trigonal Ga2AlAsSb2 [P3m1] (under uniaxial strain of +1.5% in the [0001] direction) was studied in LAK, where its electronic density of states near the Fermi level (within about 0.2 eV) equals 0.019 states/eV per atom.
Within WC, tetragonal Rb2NbF4 [I4/mmm] (cell parameters taken from Cs2NbF4) is found to have an electronic density of states near the Fermi level (within about 0.2 eV) of 0.850 states/eV per atom.
HfZrGe2As2 [P4mm] was studied in HSE06 (remark: doubtful), where its electronic density of states near the Fermi level (within about 0.2 eV) equals 0.283 states/eV per atom.
monoclinic Sb2AsS2 [C2/m] (under an applied pressure of 2 GPa) was studied in LDA, where its electronic density of states near the Fermi level (within about 0.2 eV) equals 0.042 states/eV per atom.
NiAs-type NiTe was studied in r2SCAN, where its electronic density of states near the Fermi level (within about 0.2 eV) equals 0.552 states/eV per atom and its average v_F equals 5.170 10⁵ m/s.
orthorhombic Hf2CoN [Cmcm] (-2.4% axial strain along [010] at fixed cross-section) was studied in HSE06, where its electronic density of states near the Fermi level (within about 0.2 eV) equals 0.338 states/eV per atom, its strain energy per atom equals 8.808 meV atom⁻¹ and its uniaxial normal stress (compression negative) equals -8.921 GPa.
Within MS2, hexagonal BaCuSn [P-6m2] (cell parameters taken from BaAuSn) is found to have an electronic density of states near the Fermi level (within about 0.2 eV) of 0.726 states/eV per atom and an average v_F of 4.001 10⁵ m/s.
trigonal Co2AgAl [P3m1] (under uniaxial strain of -1% in the [1-100] direction) was studied in PBEsol, where its electronic density of states near the Fermi level (within about 0.2 eV) equals 0.795 states/eV per atom, its average v_F equals 2.911 10⁵ m/s, its spin polarization near E_F equals -47.57 %, its largest atomic spin magnetic moment equals 1.827 Bohr magnetons, its strain energy per atom equals 0.470 meV atom⁻¹ and its uniaxial normal stress (compression negative) equals -1.334 GPa.
Within PBEsol, WTi3C4 [I4/mmm] is found to have an electronic density of states near the Fermi level (within about 0.2 eV) of 0.290 states/eV per atom.
Within HSE06, MoN [P63/mmc] (-0.75% uniaxial strain along [0001]) is found to have an electronic density of states near the Fermi level (within about 0.2 eV) of 0.277 states/eV per atom, a strain energy per atom of 1.197 meV atom⁻¹ and a uniaxial normal stress (compression negative) of -5.655 GPa.
orthorhombic ScTaB2 [Amm2] was studied in LDA, where its electronic density of states near the Fermi level (within about 0.2 eV) equals 0.525 states/eV per atom and its average v_F equals 3.691 10⁵ m/s.
tetragonal SrAg2GaGe [I4mm] was studied in LDA+U, where its electronic density of states near the Fermi level (within about 0.2 eV) equals 0.395 states/eV per atom.
HfSnS2Te2 [P3m1] was studied in LDA, where its electronic density of states near the Fermi level (within about 0.2 eV) equals 0.548 states/eV per atom.
Within MS-B86bl, ScCdNi4 [F-43m] (+2% uniaxial strain along [001]) is found to have an electronic density of states near the Fermi level (within about 0.2 eV) of 0.637 states/eV per atom, a strain energy per atom of 2.504 meV atom⁻¹ and a uniaxial normal stress (compression negative) of 3.322 GPa.
HfTiN [P3m1] was studied in r2SCAN, where its electronic density of states near the Fermi level (within about 0.2 eV) equals 0.834 states/eV per atom, its average v_F equals 2.651 10⁵ m/s, its Drude plasma energy ħω_p averaged over directions equals 3.912 eV, its ab-plane unscreened plasma frequency equals 3.817 eV, its ω_p ∥ c equals 4.096 eV and its ⟨ρλ⟩ (orientational average) equals 10.79 10⁻¹⁶ Ω m².
tetragonal LaNiZnGe2 [I-4m2] (cell parameters taken from LaPdZnGe2) was studied in AM05, where its electronic density of states near the Fermi level (within about 0.2 eV) equals 0.301 states/eV per atom.
Within HSE06, cubic Ni3AgN [Pm-3m] (-1.5% (001) biaxial strain) is found to have an electronic density of states near the Fermi level (within about 0.2 eV) of 0.269 states/eV per atom, a spin polarization near E_F of -19.51 %, a largest atomic spin magnetic moment of 0.576 Bohr magnetons, a strain energy per atom of 4.388 meV atom⁻¹ and an average in-plane stress (σ_xx + σ_yy)/2 (tensile > 0) of -4.639 GPa.
tetragonal Mg5PdSn [P4/mmm] was studied in r2SCAN-L, where its electronic density of states near the Fermi level (within about 0.2 eV) equals 0.272 states/eV per atom.
tetragonal W3Fe5 [P4/mmm] was studied in PBEsol, where its electronic density of states near the Fermi level (within about 0.2 eV) equals 0.808 states/eV per atom, its spin polarization near E_F equals 4.61 %, its modulus of rigidity (Hill average) equals 93.39 GPa, its Hill Young's modulus E_H equals 250.5 GPa, its elastic constant C11 equals 332.4 GPa and its elastic constant C12 equals 226.8 GPa.
hexagonal WN [P-62m] (cell parameters taken from TaN) was studied in HSE06, where its electronic density of states near the Fermi level (within about 0.2 eV) equals 0.736 states/eV per atom.
Within r2SCAN, orthorhombic BaRhO2 [Cmcm] is found to have an electronic density of states near the Fermi level (within about 0.2 eV) of 0.456 states/eV per atom.
Zr2TiGa [P4/mmm] was studied in r2SCAN, where its electronic density of states near the Fermi level (within about 0.2 eV) equals 0.839 states/eV per atom, its average v_F equals 2.882 10⁵ m/s, its Drude plasma energy ħω_p averaged over directions equals 3.891 eV, its ab-plane unscreened plasma frequency equals 3.938 eV, its ω_p ∥ c equals 3.796 eV and its ⟨ρλ⟩ (orientational average) equals 12.35 10⁻¹⁶ Ω m².
hexagonal Ni3Sn [P63/mmc] (under uniaxial strain of -1.2% in the [1-100] direction) was studied in HSE06, where its electronic density of states near the Fermi level (within about 0.2 eV) equals 0.317 states/eV per atom, its strain energy per atom equals 1.288 meV atom⁻¹ and its uniaxial normal stress (compression negative) equals -2.780 GPa.
As measured, Mo (Im-3m) has a plasma energy of 5.78 eV (from infrared Drude fit, optical). As measured, Mo (Im-3m) has a product of resistivity and mean free path of 6.2 10⁻¹⁶ Ω m² (film, 295 K, by Fuchs' model, Fuchs-Sondheimer fit of resistivity against thickness). Within LDA, bcc Mo is found to have an electronic density of states near the Fermi level (within about 0.2 eV) of 0.626 states/eV per atom, an average v_F of 8.136 10⁵ m/s, a Drude plasma energy ħω_p averaged over directions of 9.101 eV and a ⟨ρλ⟩ (orientational average) of 5.626 10⁻¹⁶ Ω m².